DFT results

Ti2CSi (P21/m); PET-OMAD-S (machine-learned potential); mean atomic volume: 13 A^3/atom
defect chalcopyrite CdGa₂Se₄; r²SCAN; mean atomic volume: 26 A^3/atom [measured: volume 25.28 Å³/atom (diffraction)]
rhombohedral MnBi₂S₂Te₂ (R3m); rev-vdW-DF2; mean atomic volume: 27 A^3/atom
trigonal CdHgSe₂ (P3m1); PBEsol; mean atomic volume: 29 A^3/atom